DFT results

crystal	symmetry	case	theory	remark	result	measured
Cu3Al	Pmmn	(100) surface, 8.5 Å film	EAM (force field)	-	E_surf 1.42 J/m^2	-
Rh-Pt compound RhPt2	P-3m1, #164	gold at the rhodium position, +1.5% biaxial strain in the (0001) plane (cubic {111}), 1 in 9 substituted	PBE	-	a 2.819 angstrom; lattice constant c 6.730 angstrom; doped-site bond distance d_avg, averaged over the 12 nearest neighbours 2.816 angstrom; ΔV_atom/V_atom 0.652 %	-
Mg2SiGeO6	Cm, #8	-	MACE-MPA-0 (machine-learned potential)	-	formation enthalpy -2.60 eV atom⁻¹	-
In2AsSb	P3m1, #156	(11-20) surface, thickness t = 9.0 Å	revPBE+D3(BJ)	doubtful: it includes the strain energy of another functional's geometry	E_surf 0.54 J/m^2	-
Cs2PdHgI5Cl	Fmm2, #42	-	PBE	-	ρ 4.807 g/cm3; average nearest-neighbor distance ⟨d_NN⟩ 2.900 angstrom; a 11.96 angstrom; cell length b 12.23 angstrom; lattice constant c 11.73 angstrom; mean Cl NN distance 2.381 angstrom	-
orthorhombic PtGe	-	(001) surface, thickness t = 6.1 Å	PBEsol	-	E_surf 1.30 J/m^2	-
LiPN2	I-42d	neutral N vacancy, 32-atom cell	PBE	-	total magnetization of the cell 1 μ_B; largest local magnetic moment (spin contribution) 0.087 μ_B	-
anosovite-type Ta3N5	-	(001) surface, thickness t = 10.2 Å	HSE06@PBE	-	IP 5.38 eV	Ta3N5 (orthorhombic, Cmcm): ionisation energy 6.2 eV (nanostructure, UPS)
AgGaSbCl	R3m, #160	(11-20) surface, thickness t = 6.5 Å	PBE+rVV10L	-	computed band gap 1.14 eV	-
Ba3Ge2	P43212	(100) surface, 12.5 Å film	PBE	doubtful: it includes the strain energy of another functional's geometry	E_surf 0.52 J/m^2	-
Pt-Al compound PtAl2	I4/mcm, #140	(100) surface, thickness t = 15.2 Å	PBEsol	-	density of electronic states g(E) within roughly 0.2 eV on either side of the Fermi level 0.427 states/eV per atom	-
InPbTe2 (indium lead telluride)	P4/mmm, #123	(110) surface, thickness t = 12.6 Å	LDA	doubtful	density of electronic states g(E) within roughly 0.2 eV on either side of the Fermi level 0.350 states/eV per atom	-